First-principles data

MgNa2Cl4 [#65] was studied in WC, where its cell volume per atom equals 25 Å³ per atom.

Within LAK, Ge2BiInTe5 [#8] (remark: doubtful: it includes the strain energy of another functional's geometry) is found to have a heat of formation of -0.1 eV/atom.

stannite CZGeS was studied in CHGNet 0.3.0 (machine-learned potential), where its min. optical phonon freq. at Γ (imag. as negative) equals 60.30 cm-1.

hexagonal vanadium disilicide (+2% biaxial strain in the (11-20) plane) was studied in DFT (LDA), where its cell volume per atom equals 13 Å³ per atom. As measured, unstrained VSi2 (P6422) has a volume of 12.82 Å³/atom (diffraction).

Within LC-ωPBE, CdPtNbLi [#216] (on the lattice of LiNbPtZn) is found to have a calculated minimum direct band gap of 5.595 eV.

Within PET-OMat-S+D3(BJ) (machine-learned potential), CuSiO3 [Pmma] (remark: not the ground state) is found to have a cell volume per atom of 12 Å³ per atom. In the lab, CuSiO3 (R-3) shows a volume of 15.50 Å³/atom (diffraction).

Within DFT-HSE06, CdMg2O3 [#139] (on the lattice of Mg2ZnO3) is found to have a calculated bandgap energy of 3.2 eV.

Within r2SCAN+D3(BJ), elemental nitrogen (N) [#194] (at 0.5 GPa) (remark: doubtful: two programs disagree under rVV10) is found to have a cell volume per atom of 19 Å³ per atom.

Within DFT-r2SCAN, NbTi3 [#63] is found to have a crystallographic density D_x of 5.639 g cm⁻³, a mean distance to the closest neighbouring atom of 2.785 angstrom, a lattice constant a of 7.286 angstrom, a cell length b of 8.604 angstrom, a c of 4.443 angstrom and a Ti-site bond length averaged over the 8 nearest neighbours of 2.864 angstrom.

Within vdW-DF, RhF3 [R-3c] is found to have a cell volume per atom of 12 Å³ per atom. When it is measured, the volume is 11.64 Å³/atom (diffraction).

Mo3Zr3C4 [#5] was studied in optPBE-vdW, where its heat of formation equals -0.4 eV/atom.

Al6As5Sb [Pmm2] was studied in B3PW91, where its calculated minimum direct band gap equals 2.017 eV.

CaBaO2 [#194] was studied in N12, where its θ_D^el equals 391.0 K.

Within DFT-HSE06, ZnTl2F4 [#139] is found to have a calculated minimum direct band gap of 4.915 eV.

InNa3I5Cl [#1] was studied in DFT-r2SCAN, where its maximum zone-centre phonon frequency ω_max of the modelled cell equals 189.5 cm-1 and its mixing energy relative to Na3InCl6 and Na3InI6 in the R-3 structure equals 9.029 meV/atom.

Within mBJ, SnScIO6 [#149] (remark: doubtful) is found to have a directionally averaged hole effective mass (harmonic mean) of 0.656 m_0.